When Y$_3$Au$_3$Ag$_3$Al$_2$Ga [Imm2, #44] (+3.6% axial strain in the [001] direction) is calculated with HSE, the density of states within about 0.4 eV of the Fermi energy is 0.304 states/eV per atom.
We ran HSE06+D3(BJ) on MgThBr$_6$ [P$\bar{3}$1m, #162] and found that its m$_h$* (harmonic average over directions) is 1.500 m0, its shear modulus (VRH average) is 6.38 GPa, its Young's modulus (Voigt–Reuss–Hill average) is 16.62 GPa, its C11 is 22.98 GPa, its C12 is 5.65 GPa and its C13 is 3.24 GPa.
We ran r2SCAN+D3(BJ) on AgGeSeS$_2$ [C2/m, #12] (under biaxial strain of +1.5% in the (001) plane) and found that its lowest zone-centre optic mode frequency (negative when imaginary) is 29.63 cm^-1.
When unstrained TiO2 (anatase, I41/amd) is measured, the refractive index is 2.49 (visible). When unstrained TiO2 (rutile, P42/mnm) is measured, the electronic permittivity is 7.37 (weighted mean over directions). We ran r²SCAN on TiO$_2$(B) [C2/m, #12] (sheared by +0.75% between the [001] and [010] axes) and found that its lowest zone-centre optic mode frequency (negative when imaginary) is 126.2 cm^-1, its mean clamped-ion dielectric constant is 5.533 and its long-wavelength refractive index n$_∞$ averaged over polarisation directions is 2.352.
When Pt2ZrTiS4Se4 [C2/m] is calculated with SevenNet-0+D3(BJ) (machine-learned potential), the shear modulus (VRH average) is 16.49 GPa, the Young's modulus (Voigt–Reuss–Hill average) is 45.02 GPa and the Poisson's ratio from the Hill-averaged bulk and shear moduli is 0.365.
We ran HSE on In$_2$Ga$_5$P$_3$As$_4$ [R3m, #160] and found that its electron effective mass m* is 0.08 m0.
We ran GGA-PBEsol on Ca4Pt2FeNiN2 [I4/mmm] (-0.8% biaxial strain in the (001) plane) and found that its lowest zone-centre optic mode frequency (negative when imaginary) is 37.14 cm^-1.
We ran GGA-PBEsol on Cd$_5$ZnS$_2$Te$_4$ [P3m1, #156] and found that its enthalpy of formation is -0.44 eV per atom.
We ran GGA-PBEsol on In$_4$B$_2$N$_4$AsP [Cm, #8] and found that its bulk modulus K is 131 GPa.
We ran GGA-PBEsol on BaSrMo2O8 [Pm] and found that its V/N is 16.0 Å³/atom.
We ran B1WC on pyroxene-type BiGaO$_3$ (+1.5% biaxial strain in (010), no Poisson relaxation) and found that its calculated bandgap energy is 3.04 eV.
Experiment gives unstrained Ni3Al (Cu3Au type, Pm-3m) a band gap of 0 eV (a metal, no gap). We ran r2SCAN+rVV10 on gamma′-Ni3Al [Pm-3m] (+1.6% biaxial strain in the (001) plane, other dimensions held) and found that its calculated bandgap energy is 0.00 eV.
We ran HSE on ZrVB$_4$ [Immm, #71] and found that its V/N is 9.0 Å³/atom.
When PdNi$_2$Ge$_4$ [R$\bar{3}$m, #166] (under biaxial strain of +3% in the (0001) plane) is calculated with GGA-PBEsol, the calculated bandgap energy is 0.00 eV.
When AlNbO$_4$ [Pnc2, #30] is calculated with GGA-PBEsol, the lowest zone-centre optic mode frequency (negative when imaginary) is 144.2 cm^-1, the mean clamped-ion dielectric constant is 5.118 and the long-wavelength refractive index n$_∞$ averaged over polarisation directions is 2.262.
When L12 Pt$_3$In [Pm$\bar{3}$m, #221] is calculated with DFT-LDA, the lowest zone-centre optic mode frequency (negative when imaginary) is 104.8 cm^-1.
When Sc2NiAg [P4/mmm] is calculated with r²SCAN, the density of states within about 0.2 eV of the Fermi energy is 0.721 states/eV per atom and the Fermi-surface average of v$_F$ is 4.736 10⁵ m/s.
When Cs$_2$Cd$_2$SSe$_2$ [C2/m, #12] is calculated with GGA-PBEsol, the lowest zone-centre optic mode frequency (negative when imaginary) is 26.21 cm^-1.
We ran r²SCAN on Cd$_3$HgS$_2$Se$_2$ [R3m, #160] (under biaxial strain of +2% in the (10$\bar{1}$0) plane) and found that its V/N is 27.7 Å³/atom.
Experimentally, unstrained InSe (R3m) has a thermal conductivity of 8.5 W/(m K) (in the basal plane, 295 K, beam-offset time-domain thermoreflectance). Experimentally, unstrained InSe (γ, R3m) has a thermal conductivity of 1.74 W/(m K) (along c). We ran rev-vdW-DF2 on ε-InSe [P$\bar{6}$m2, #187] (under biaxial strain of -1.2% in the (0001) plane) and found that its lowest zone-centre optic mode frequency (negative when imaginary) is 13.07 cm^-1, its average lattice thermal conductivity at 300 K is 6.508 W/mK, its 300 K lattice thermal conductivity (LTC) transverse to the c axis is 9.071 W/mK and its isotropic average of the lattice thermal conductivity tensor at 300 K in the absence of isotopic disorder is 6.624 W/mK.
When V$_5$Fe [Cmmm, #65] is calculated with SevenNet-0 (machine-learned potential), the V/N is 12.9 Å³/atom.
We ran HSE on A15 V$_3$Ir (-3% axial strain in the [001] direction) and found that its density of states within about 0.2 eV of the Fermi energy is 0.344 states/eV per atom, its strain energy is 18.10 meV per atom and its applied uniaxial stress (σ > 0 for tension) is -14.88 GPa.
When HfSiC2 [Pmc21] is calculated with B3LYP, the calculated smallest direct gap is 1.578 eV.
When MgCd$_5$S$_6$ [Cm, #8] (under biaxial strain of -1.2% in the (010) plane) is calculated with GGA-PBEsol, the static k value is 9.0.
We ran MS2 on Ta$_4$GaSiN$_2$ [P$\bar{6}$m2, #187] and found that its density of states within about 0.2 eV of the Fermi energy is 0.378 states/eV per atom.
When L12 TaIr3 [Pm-3m] (at 4 GPa) is calculated with GGA-PBEsol, the density of states within about 0.2 eV of the Fermi energy is 0.355 states/eV per atom and the Fermi-surface average of v$_F$ is 6.214 10⁵ m/s.
We ran HSE on Au3InSb [P-6m2] and found that its V/N is 22.3 Å³/atom.
We ran r²SCAN on BaAg$_2$Si$_2$ [I4/mmm, #139] and found that its lowest zone-centre optic mode frequency (negative when imaginary) is 66.37 cm^-1.
We ran HSE on MgScTi [I4mm] and found that its density of states within about 0.2 eV of the Fermi energy is 0.381 states/eV per atom and its Fermi-surface average of v$_F$ is 4.667 10⁵ m/s.
When SrGa3 [R-3m] is calculated with vdW-DF-cx, the lowest zone-centre optic mode frequency (negative when imaginary) is 69.55 cm^-1.
We ran DD-RSH-CAM on CdZn3SeTeS2 [Pmm2, #25] and found that its calculated bandgap energy is 2.14 eV.
When Sn$_3$GeO$_8$ [C2/m, #12] is calculated with HSE03+SOC, the calculated bandgap energy is 2.62 eV.